DFT results

Within DFT (LDA), Ca2MgNAs in P4/mmm is found to have a volume of 18.2 Å³ per atom. Within optB88-vdW, GeSi5C5Sn in P3m1 (remark: doubtful: it includes the strain energy of another functional's geometry) is found to have an energy of formation of 0.26 eV per atom. CuGa3As2Te2 in P-4m2 was studied in GAM (remark: without LO-TO splitting), where its top optical phonon equals 235 cm⁻¹. Within PET-OMat-S (machine-learned potential), Pb3MoO6 in R-3 is found to have a lowest optical phonon at the zone centre (negative if imaginary) of -28.61 cm⁻¹. SrNiTeO6 in P312 (+2.4% biaxial strain parallel to (0001)) was studied in r²SCAN+rVV10, where its calculated band gap equals 1.56 eV. Within PET-OMAD-S (machine-learned potential), HfTiN2S in I4mm (+0.5% biaxial strain parallel to (001)) is found to have a volume of 18.1 Å³ per atom. When Ga2O3 (C2/m) is measured, the highest zone-centre phonon is 766.2 cm⁻¹ (beta (monoclinic), single crystal, Raman spectroscopy). monoclinic gallium oxide was studied in DFT (r2SCAN) (remark: without LO-TO splitting), where its top optical phonon equals 762 cm⁻¹. Na2GeMoN4 in I-4 (-1.6% uniaxial strain parallel to [001]) was studied in optB88-vdW, where its calculated smallest direct gap equals 1.895 eV. Experimentally, SnO2 (rutile, P42/mnm) has an electronic permittivity of 3.92 (low temperature). SnO2 in Pmn21 was studied in DFT (r2SCAN) (remark: doubtful: this method may have relaxed the cell to another structure than the given one), where its lowest optical phonon at the zone centre (negative if imaginary) equals 85.24 cm⁻¹ and its mean electronic relative permittivity equals 4.832. NbGaCl6 in R-3 was studied in DFT (r2SCAN), where its mean electron mass equals 0.80 electron masses. ordered SrS0.5Se0.5 in P4/mmm was studied in DFT (r2SCAN), where its calculated band gap equals 2.76 eV. La6In2NO in Fm-3m was studied in DFT (r2SCAN), where its energy of formation equals -1.37 eV per atom. ZrRhPtAu in Pmmm was studied in PET-MAD-S 1.6 (machine-learned potential), where its energy of formation equals -0.81 eV per atom. Within DFT (r2SCAN), TlHfS2Cl in P2_1/m (-3% uniaxial strain parallel to [010]) (remark: without LO-TO splitting) is found to have a top optical phonon of 341 cm⁻¹. Within DFT (PBEsol), AgCuZn2 in I-4m2 (remark: doubtful) is found to have a Drude plasma energy (along c) of 6.785 eV. Within hybrid DFT (HSE06), NaCuAsO4 in I-4 is found to have an energy of formation of -1.32 eV per atom. Ni5Ag in P4/mmm was studied in DFT (PBEsol), where its bulk modulus equals 198 GPa. ZnCo2Ga in Fm-3m was studied in DFT (PBEsol), where its density of states within about 0.2 eV of the Fermi level equals 0.590 states/eV per atom and its mean Fermi velocity equals 3.602 10⁵ m/s. CuCdAlS3 in Cm (+2% biaxial strain parallel to (001)) was studied in DFT (PBEsol), where its energy relative to the unstrained cell equals 4.768 meV/atom and its mean in-plane stress, positive in tension equals 1.892 GPa. TeSe2 in R-3m (+0.5% uniaxial strain parallel to [1-100]) was studied in r²SCAN+D3(BJ), where its energy relative to the unstrained cell equals 0.137 meV/atom and its uniaxial stress, positive in tension equals 0.352 GPa. Within OFR2, CsK2TlCl4 in P2/m (+1.6% biaxial strain parallel to (001)) is found to have a volume of 33.1 Å³ per atom. Within DFT (LDA), Cd2Zn4S3Se3 in P3m1 (+0.5% biaxial strain in the (10-10) plane) is found to have a volume of 22.0 Å³ per atom. Within DFT (PBEsol), PbSi5 in C2/m (remark: without LO-TO splitting) is found to have a top optical phonon of 490 cm⁻¹. Na3WO3F3 in R3 was studied in DFT (PBEsol) (remark: doubtful), where its hole mass (harmonic mean over directions) equals 9.161 m_e. Within optPBE-vdW, CdAlAsO in Pca2_1 is found to have an energy of formation of -1.06 eV per atom. In experiments on unstrained Ag2ZnSiS4 (monoclinic, Pc), the density is 4.366 g/cm³ (calculated from X-ray cell). Within hybrid DFT (HSE06), Ag2ZnSiS4 in I-4 (+1.6% uniaxial strain along [110]) is found to have a lattice constant a of 5.766 Å, a lattice constant c of 10.19 Å, a density of 4.289 g/cm³, a mean distance to the nearest neighbour of 2.274 Å, a shortest distance from Ag to its first shell of neighbours of 2.556 Å and a longest distance from Ag to its first shell of neighbours of 2.633 Å. MgCN2 in P63/mmc was studied in AM05, where its volume equals 11.2 Å³ per atom. Fe2Ni2Ga in R-3m was studied in PBEsol+DMFT, where its largest lasting moment of a d shell in the paramagnet equals 2.275 μB and its largest instantaneous moment of a d shell equals 2.579 μB. Within MACE-MPA-0 (machine-learned potential), V6Mo in R-3 (+1.5% biaxial strain in the (0001) plane) is found to have a volume of 13.8 Å³ per atom. ordered LiZnAs0.5P0.5 in Cm (+1.2% uniaxial strain parallel to [100]) was studied in r²SCANh, where its calculated band gap equals 1.91 eV. Within DFT (r2SCAN), CrSnO2 in P6_3/mmc (+0.75% biaxial strain parallel to (11-20)) is found to have a net moment of 0.75 μB per atom. Mn2NiPt9 in P-3m1 was studied in DFT (PBEsol), where its density equals 18.56 g/cm³, its mean distance to the nearest neighbour equals 2.717 Å, its lattice constant a equals 5.452 Å, its lattice constant c equals 6.687 Å, its mean distance from Mn to its 12 nearest neighbours equals 2.730 Å and its mean distance from Ni to its 12 nearest neighbours equals 2.724 Å.